DFT results

## wurtzite indium phosphide, -2% (0001) biaxial strain
PET-OMAD-S+D3(BJ) (machine-learned potential) results
volume: 24.0 Å³/atom
measured: unstrained InP (F-43m): volume 25.03 Å³/atom (diffraction)

## LuNi2B2C (I4/mmm)
PBE results
volume: 10.6 Å³/atom

## zeta phase FeZn13, -2% (001) biaxial strain
MACE-MPA-0 (machine-learned potential) results
volume: 14.3 Å³/atom
measured: unstrained FeZn13 (C2/m): volume 14.66 Å³/atom (293 K, diffraction)

## AgIn (Imma)
PBEsol results
volume: 20.2 Å³/atom